DFT results

At the rVV10 level, ZrMo2Se8 in P-3m1, no. 164 (remark: without LO-TO splitting) shows an ω_max(Γ) of 349 cm^-1.
At the r2SCAN level, Cr4C5 in I4/m, no. 87 shows a calculated bandgap energy of 0.00 eV.
According to DD-RSH-CAM, Sr2LuPO6 in Fm-3m, no. 225 (initially in the Fm-3m phase) has a calculated Eg (direct) of 8.333 eV.
According to PBEsol, Mn2CoAl in F-43m (-1.5% biaxial strain in the (110) plane) (remark: doubtful; without LO-TO splitting) has an ω_max(Γ) of 404 cm^-1.
According to PBEsol, P-Ti3AlC has a bulk modulus B of 164 GPa. When Ti3AlC (Pm-3m) is measured, the bulk modulus is 140.4 GPa (powder).
At the r2SCAN level, PdCu2Ga in P4/mmm (remark: doubtful: differences from other cells or methods may come from unequal k-meshes, smearings or other settings; without LO-TO splitting) shows an ω_max(Γ) of 230 cm^-1.
According to r2SCAN, AgNiAu3Sn in R3m, no. 160 (remark: doubtful: the cell and its end members may not have kept one structure) has an energy relative to the composition-weighted average of AgNi4Sn and AgAu4Sn in their F-43m forms of 26.62 meV atom⁻¹.
At the PET-OMat-S (machine-learned potential) level, MgZrRhZn in F-43m, no. 216 shows a lowest ω_opt(Γ) (< 0 if imaginary) of 96.58 cm^-1.